Simulation summary

[MS-PBEl] CrGeO3 (Pmma), alternating spin-up and spin-down (100) planes: largest local magnetic moment (spin contribution) = 3.598 μB
[hybrid DFT (HSE06)] CoTeMoO6 (P2_12_12) (remark: not the ground state): largest local magnetic moment (spin contribution) = 2.705 μB [measured: ordered moment 3.13 μB (for Co, 10 K, powder neutron diffraction)]